Computed values

r²SCAN predicts that ScLaS₃ [#63] has a density of 4.17 g/cm3, a decomposition energy (negative if stable) of 12 meV per atom and a cohesive energy of 5.75 eV per atom.
GGA-PBEsol gives BaMgAl2Si [I4mm] a ρph(300 K) along the most conductive axis of 45.48 uOhm cm, an electrical resistivity anisotropy ratio (max/min) of 4.04, a phonon-limited electrical resistivity at 77 K from the Ziman formula of 10.39 uOhm cm, a temperature coefficient of the phonon-limited resistivity at 300 K of 0.362 % per K, a Drude relaxation time at 300 K of 12.6 fs and a DFT-PBEsol intraband plasma frequency of 2.53 eV.
r²SCAN gives KF₃ [#166] a computed bandgap energy of 2.78 eV.
As measured, MgLa (Pm-3m) has a volume of 31.17 Å³/atom (diffraction). r²SCAN predicts that CsCl-type MgLa has a mean atomic volume of 31.6 Å³/atom.
r2SCAN, of the electrons alone, at long wavelengths gives BiPoI [#156] a double refraction of 0.724 and a refractive index of 3.550.
r2SCAN, of the electrons alone, at long wavelengths predicts that Na₄Al₃Si₃O₁₅N [#37] has a refractive index of 1.486 and a double refraction of 0.037.
r²SCAN gives PtSiS [#198] (remark: without LO-TO splitting) a highest optical phonon frequency at Γ of 443 cm-1.
r²SCAN predicts that Ta₂MgS₄ [#44] has a mean atomic volume of 18.3 Å³/atom.
PBEsol with the coupling to phonons predicts that PbZnCa [#186] has a γ of 1.13 mJ/(mol K²).
r²SCAN gives Pd₂TiLi [#139] a formation energy per atom of -0.53 eV per atom.
Boltzmann equation in PET-MAD, on a structure that the potential relaxed and DFT didn't predicts that ZnCaPF [#166] (temperature: 300) has a wave-like tunneling fraction of κL at 300 K from the Boltzmann transport equation with a machine learning potential of 5 %, a proportion of heat-carrying phonon scattering due to 4-phonon interactions at 300 K (Peierls-Boltzmann equation, machine-learning force field) of 7 % and a thermal-conductivity-weighted median phonon mean free path at 300 K from the BTE with a machine-learning interatomic potential of 25.0 nm.
r2SCAN+rVV10 predicts that ScI₃Cl₂ [#15] has a computed bandgap energy of 1.75 eV.
r2SCAN+rVV10 gives SrBa₂I₆ [#189] a density of 5.21 g/cm3, a decomposition energy (negative if stable) of -2 meV per atom and a cohesive energy of 3.73 eV per atom.
Measurements on Mg2GeO4 (Fd-3m) find a volume of 10.01 Å³/atom (diffraction). HSE predicts that Mg₂GeO₄ [#74] has a mean atomic volume of 10.3 Å³/atom.
r²SCAN gives CdTh(PO4)2 [P-1] a modulus of rigidity of 47 GPa and a Young's modulus of 127 GPa.
r²SCAN gives monoclinic MoZnO₄ an ε∞ of 5.52.